Computed values

formula & space group & case & functional & remark & result & observed \\
\hline
W$_3$MoO$_{12}$ & I4mm & +1% uniaxial deformation along [110] & DFT-LDA & doubtful & m$_e$* 0.22 m_e & - \\
Nb$_5$MoN$_6$ & P$\bar{6}$m2 & (0001) in-plane biaxial strain of -3% & DFT-LDA & - & lattice parameter along the a axis 2.847 Å; cell length c 16.70 Å; density 9.134 g/cc; mean distance to the closest neighbouring atom 2.144 Å; shortest center-to-vertex distance in the N coordination polyhedron 2.118 Å; longest center-to-vertex distance in the N coordination polyhedron 2.177 Å & - \\
LaCo$_2$B$_2$ & I4/mmm & (001) plane strained biaxially by +1.6%, remaining dimensions unchanged & SevenNet-0 (machine-learned potential) & - & strain energy per atom 7.302 meV/atom; average of the two in-plane principal stresses (tension taken as positive) 5.229 GPa & - \\
Li$_2$AgBi & Cmcm & - & revPBE+D3(BJ) & - & calculated lowest direct bandgap 0.248 eV & - \\
HfZrO$_4$ & P$\bar{4}$m2 & - & BLYP & - & calculated energy gap 4.1 eV & - \\
InGa3O6 & Cm & -1% biaxial strain in the (010) plane & DFT (PBEsol) & - & strain energy per atom 2.340 meV/atom; average of the two in-plane principal stresses (tension taken as positive) -3.000 GPa & - \\
Ti$_2$NbMoAl$_{12}$ & P4/mmm & - & DFT (PBEsol) & - & average volume per atom 15 Å³ per atom & - \\
Ti$_6$AlSb & P$\bar{6}$m2 & pressure: 7.5 GPa & DFT (PBE) & - & calculated energy gap 0.0 eV & - \\
NbOBrI & - & ultrathin sheet, +3% equibiaxial in-plane strain & SCAN & - & calculated energy gap 1.4 eV & - \\
ScInN$_2$ & P4/mmm & - & PW91 & - & G$_{Hill}$ 113.3 GPa; Hill-averaged Young's modulus 281.2 GPa; elastic stiffness constant C$_{11}$ 361.3 GPa; elastic stiffness constant C$_{12}$ 68.22 GPa; elastic stiffness constant C$_{13}$ 122.3 GPa & - \\
MgZn$_2$S$_2$Se & P3m1 & (0001) in-plane biaxial strain of +3% & HSE06@PBE & - & calculated energy gap 2.5 eV & - \\
NbRh & P4/mmm & - & rSCAN & - & average DOS within approximately ±0.2 eV of the Fermi level 0.799 states/eV per atom; average Fermi velocity 6.269 10⁵ m/s & - \\
AuLi$_2$AsS$_4$ & P$\bar{4}$2m & - & SevenNet-l3i5 (machine-learned potential) & - & lowest q = 0 optical phonon frequency ν$_{opt}$ (minus sign if imaginary) -40.09 1/cm & - \\
GeSnO$_2$ & Pma2 & - & rev-vdW-DF2 & - & heat of formation -1.3 eV/atom & - \\
cubic CdIn$_2$S$_4$ & - & - & mBJ & - & calculated energy gap 2.8 eV & band gap = 2.3 eV (thiospinel, powder, UV-vis/NIR diffuse reflectance) \\
stannite Cu2CdSnSe4 & I-42m & +1% biaxial strain in the (001) plane & CHGNet 0.3.0 (machine-learned potential) & - & average volume per atom 25 Å³ per atom & unstrained Cu2CdSnSe4 (I-42m): volume = 24.26 Å³/atom (diffraction) \\